compound & symmetry & system & functional & result & expt. \\
\hline
hcp Sn & P63/mmc & at 3 GPa & PBE & lattice constant a 3.352 Å; lattice constant c 5.376 Å; density 7.535 g/cm³; mean distance to the nearest neighbour 3.312 Å; shortest distance from Sn to its first shell of neighbours 3.312 Å; longest distance from Sn to its first shell of neighbours 3.352 Å & Sn (white tin (β, body-centred tetragonal), I41/amd) at ambient pressure: density = 7.3 g/cm³ \\
SSeTi & - & two-dimensional crystal & PBEsol & lattice constant a 3.409 Å; mean distance to the nearest neighbour 2.441 Å; height between the outermost atoms 2.973 Å & - \\
Ge3N8Si3 & #174 & - & PBEsol & lattice constant a 7.833 Å; lattice constant c 2.994 Å; density 4.323 g/cm³; mean distance to the nearest neighbour 1.766 Å; shortest distance from N to its first shell of neighbours 1.736 Å; longest distance from N to its first shell of neighbours 1.855 Å & - \\
C2NbTa & #123 & - & PBEsol & lattice constant a 3.144 Å; lattice constant c 4.445 Å; density 11.26 g/cm³; mean distance to the nearest neighbour 2.222 Å & - \\
BiGe2Sb3Te8 & #21 & - & PBE & lattice constant a 8.684 Å; lattice constant b 12.22 Å; lattice constant c 8.652 Å; density 6.296 g/cm³; mean distance to the nearest neighbour 3.020 Å & - \\
AsGaLuP & #25 & biaxially strained by +0.8% in the (010) plane & PBEsol & lattice constant a 4.082 Å; lattice constant b 4.098 Å; lattice constant c 6.150 Å; density 5.658 g/cm³; mean distance to the nearest neighbour 2.493 Å; shortest distance from Lu to its first shell of neighbours 2.635 Å & - \\
elpasolite F6KRb2V & - & - & PBEsol & lattice constant a 8.847 Å; density 3.597 g/cm³; mean distance to the nearest neighbour 2.235 Å & a = 8.855 Å, density = 3.59 g/cm³ (elpasolite, powder) \\
INNi3Sn2 & #160 & - & PBEsol & lattice constant a 5.783 Å; lattice constant c 12.35 Å; density 7.723 g/cm³; mean distance to the nearest neighbour 2.097 Å; shortest distance from Sn to its first shell of neighbours 2.257 Å; longest distance from Sn to its first shell of neighbours 2.717 Å & - \\
LiO2Sb & #99 & +0.8% uniaxial deformation along [110] & rev-vdW-DF2 & lattice constant a 3.812 Å; lattice constant c 4.014 Å; density 4.576 g/cm³; mean distance to the nearest neighbour 2.002 Å; shortest distance from Sb to its first shell of neighbours 2.113 Å; longest distance from Sb to its first shell of neighbours 2.113 Å & - \\
Cl2CuF2Sb & #31 & - & PBE+D3(BJ) & lattice constant a 3.650 Å; lattice constant b 6.624 Å; lattice constant c 9.074 Å; density 4.454 g/cm³; mean distance to the nearest neighbour 2.171 Å & - \\
GeNi4Si3 & #146 & biaxially strained by -2.4% in the (0001) plane & PBE & lattice constant a 6.280 Å; lattice constant c 8.244 Å; density 6.930 g/cm³; mean distance to the nearest neighbour 2.360 Å; shortest distance from Ge to its first shell of neighbours 2.456 Å; longest distance from Ge to its first shell of neighbours 2.520 Å & - \\
ClMn2N & #156 & spin-polarized, FM & PBEsol & lattice constant a 3.137 Å; lattice constant c 5.864 Å; density 5.294 g/cm³; mean distance to the nearest neighbour 1.947 Å & - \\
CaGa5 & #216 & under 0.5 GPa pressure & PBE & lattice constant a 7.889 Å; density 5.258 g/cm³; mean distance to the nearest neighbour 2.940 Å; shortest distance from Ca to its first shell of neighbours 3.272 Å; longest distance from Ca to its first shell of neighbours 3.416 Å; change in volume -1.051 % & - \\
stannite-type Cu2MnS4Sn & - & - & PBEsol & lattice constant a 5.415 Å; lattice constant c 10.68 Å; density 4.550 g/cm³; mean distance to the nearest neighbour 2.304 Å; shortest distance from Sn to its first shell of neighbours 2.458 Å; longest distance from Sn to its first shell of neighbours 2.458 Å & a = 5.518, c = 10.807 Å (polycrystal), density = 4.343 g/cm³ (tetragonal, X-ray density) \\
rocksalt GeSe & - & - & rev-vdW-DF2 & lattice constant a 5.635 Å; density 5.627 g/cm³; mean distance to the nearest neighbour 2.818 Å; shortest distance from Ge to another atom 2.818 Å & a = 5.73 Å (high-temperature cubic B1); GeSe (orthorhombic, Pnma): density = 5.6 g/cm³ (298 K) \\
protoenstatite (MgO3Si) & - & biaxially strained by -1.2% in the (001) plane & LDA & lattice constant a 9.098 Å; lattice constant b 8.517 Å; lattice constant c 5.322 Å; density 3.234 g/cm³; mean distance to the nearest neighbour 1.686 Å; shortest distance from Si to its first shell of neighbours 1.589 Å & MgO3Si (Pbcn): a = 9.25, b = 8.74, c = 5.32 Å (diffraction, on the paper's own axes); unstrained MgO3Si (protoenstatite, Pbcn): density = 3.101 g/cm³ (298 K, X-ray diffraction) \\
MoS8W3 & #187 & biaxially strained by +2.25% in the (0001) plane & PBE+D3(BJ) & lattice constant a 3.223 Å; lattice constant c 24.05 Å; density 6.936 g/cm³; mean distance to the nearest neighbour 2.421 Å; shortest distance from Mo to its first shell of neighbours 2.416 Å; longest distance from Mo to its first shell of neighbours 2.416 Å & - \\
Fe12K2P7 & #174 & - & PBE & lattice constant a 9.175 Å; lattice constant c 3.617 Å & - \\
coesite (SiO2) & C2/c & - & PBEsol & lattice constant a 7.182 Å; lattice constant b 12.45 Å; lattice constant c 7.166 Å; density 2.864 g/cm³; mean distance to the nearest neighbour 1.619 Å; β of the conventional cell 119.6 ° & a = 7.136, b = 12.369, c = 7.174 Å (coesite (monoclinic), single crystal, single-crystal X-ray diffraction, on the paper's own axes), density = 2270 kg/m³ (α tridymite) \\
GaAl2As3 & P3m1 & +1.6% uniaxial strain along [1-100] & PBEsol & lattice constant a 4.057 Å; lattice constant c 9.799 Å; density 4.187 g/cm³; mean distance to the nearest neighbour 2.459 Å; shortest distance from As to its first shell of neighbours 2.455 Å; longest distance from As to its first shell of neighbours 2.476 Å & - \\
Au3Pd3Sn2 & #25 & - & r2SCAN & lattice constant a 4.695 Å; lattice constant b 5.958 Å; lattice constant c 4.980 Å; density 13.68 g/cm³; mean distance to the nearest neighbour 2.836 Å; shortest distance from Pd to its first shell of neighbours 2.832 Å & - \\
CoMo2RuTa4 & #166 & - & PBEsol & lattice constant a 4.447 Å; lattice constant c 21.76 Å; density 14.38 g/cm³; mean distance to the nearest neighbour 2.696 Å; shortest distance from Co to its first shell of neighbours 2.696 Å; longest distance from Co to its first shell of neighbours 2.718 Å & - \\
CuAu-ordered Ga2PAs & P-4m2 & - & PBEsol & lattice constant a 3.923 Å; lattice constant c 5.550 Å; density 4.769 g/cm³; mean distance to the nearest neighbour 2.389 Å & - \\
ZrWAg2S4 & P3m1 & at 1.5 GPa & PBE+D3(BJ) & lattice constant a 3.277 Å; lattice constant c 15.36 Å; density 7.198 g/cm³; mean distance to the nearest neighbour 2.454 Å; shortest distance from W to its first shell of neighbours 2.421 Å; longest distance from W to its first shell of neighbours 2.463 Å & - \\